Computed values

| Crystal | Space group | System | Method | Work function [eV] | observed |
|---|---|---|---|---|---|
| α-Zr | P63/mmc | (0001) surface, 12.8 Å film | RPBE | 4.09 | Zr (P63/mmc): work function = 4.05 eV (photoelectric measurement) |